compound  space group  system  functional  remark  result  experimental value
IrCoAl₂  No. 123  -  WC  -  D(E) averaged from about 0.2 eV below to about 0.2 eV above E_F 0.356 states/eV per atom; mean magnitude of the group velocity on the Fermi surface 3.474 10⁵ m/s  -
NaNiO2  P63/mmc  -  MACE-MPA-0 (machine-learned potential)  -  volume per atom 12.0 Å3/atom  NaNiO2 (C2/m): volume = 9.98 Å³/atom (diffraction)
MoSiC₂  No. 186  -  optB88-vdW  -  D(E) averaged from about 0.2 eV below to about 0.2 eV above E_F 0.351 states/eV per atom  -
Cd₄HgSSe₄  No. 160  pressurized to 2 GPa  PBE  -  volume per atom 27.7 Å3/atom  -
MgCu2  P6/mmm  -  rSCAN  doubtful  D(E) averaged from about 0.2 eV below to about 0.2 eV above E_F 0.370 states/eV per atom; mean magnitude of the group velocity on the Fermi surface 9.246 10⁵ m/s  -
Ti₂CoCu  No. 123  -  vdW-DF-C09  -  calculated electronic band gap 0.00 eV  -
In2Ga4Se3S3  -  sheet  PBEsol  -  electron band mass 0.21 m_0  -
high-temperature clinoenstatite (MgSiO3)  C2/c  +1% biaxial strain in the (010) plane  HSE06@PBE  -  calculated min. direct gap 6.501 eV  unstrained MgSiO3 (enstatite, Pbca): band gap = 8.8 eV (300 K, normal-incidence specular reflectance)
NbOTe  Cmmm  -  PBE  -  ρ 6.943 g/cc; mean distance to the closest neighbouring atom 2.319 angstrom; lattice parameter a 6.791 angstrom; cell parameter along the b axis 10.10 angstrom; c 3.299 angstrom; mean distance between the tellurium site and the 3 closest atoms 2.788 angstrom  -
ZnSiN₂  No. 187  -  rVV10  -  D(E) averaged from about 0.2 eV below to about 0.2 eV above E_F 0.306 states/eV per atom; mean magnitude of the group velocity on the Fermi surface 4.320 10⁵ m/s  -
Ba₂SbVO₆  No. 38  -  PBE  -  hole conductivity effective mass (directional harmonic mean) 1.832 m_0  -
Pt3SSe5  -  sheet, on the lattice of Sn3SSe5  PBEsol  -  hole conductivity effective mass (directional harmonic mean) 0.876 m_0  -
In₈SeS₄Te₃  No. 35  uniaxially strained by +0.75% along [001]  PBEsol  -  volume per atom 27.2 Å3/atom  -
BaAl2  Fd-3m  on the lattice of CaAl2  PBEsol  -  D(E) averaged from about 0.2 eV below to about 0.2 eV above E_F 0.498 states/eV per atom; shear modulus (VRH average) 51.58 GPa; VRH Young's modulus 129.3 GPa; C11 154.1 GPa; C12 54.12 GPa; C44 52.68 GPa  -
Ga₂TeSe  No. 160  pressurized to 4 GPa  PBE+D3(BJ)  -  lowest zone-center optical phonon frequency (negative if imaginary) 50.17 1/cm  -
MoTa₂VO₈  No. 8  -  PBE  -  total magnetic moment per atom 0.25 μ_B/atom  -
NbSe2  -  sheet, on the lattice of MoSe2  GFN1-xTB (tight binding)  without LO-TO splitting  highest phonon wavenumber at q = 0 (without LO–TO splitting) 249 1/cm  -
Al₃B₄N₆P  No. 44  -  PBE  -  longest B bond length in the first coordination shell 1.686 angstrom  -
BaPbSn2O6  P4/mmm  -  r²SCAN  -  electron band mass 0.25 m_0  -
Ni₂PAs  No. 38  under biaxial strain of -0.5% in the (001) plane  PBEsol  -  volume per atom 13.0 Å3/atom  -
Al₃Ga₂Sb₃As₂  No. 160  -  PBEsol  -  E_f -0.19 eV/atom  -
AlGaAsP  No. 25  under biaxial strain of +2.4% in the (010) plane  BLYP  doubtful  electron band mass 0.13 m_0  -
Si₃P₄  No. 176  -  PBE  -  ρ 2.268 g/cc; mean distance to the closest neighbouring atom 2.254 angstrom; lattice parameter a 9.784 angstrom; c 3.677 angstrom; mean distance between the phosphorus site and the 3 closest atoms 2.258 angstrom  -
Ag₂CoAl  No. 123  pressurized to 2 GPa  PET-OMAD-S (machine-learned potential)  -  volume per atom 14.0 Å3/atom  -